crystal	symmetry	case	theory	average volume per atom [Å³/atom]	lab value
PtLaMgGe2	No. 119	-	PET-OMat-S (machine-learned potential)	20.4	-
HfO2	C2/m	-	vdW-DF-cx	14.3	HfO2 (P21/c): volume 11.53 Å³/atom (diffraction)
PdV8	No. 139	under an applied pressure of 3 GPa	MEAM (force field)	13.8	-
TiLa2MgO6	No. 148	-	DFT (r2SCAN)	12.1	TiLa2MgO6 (P21/c): volume 12.10 Å³/atom (diffraction)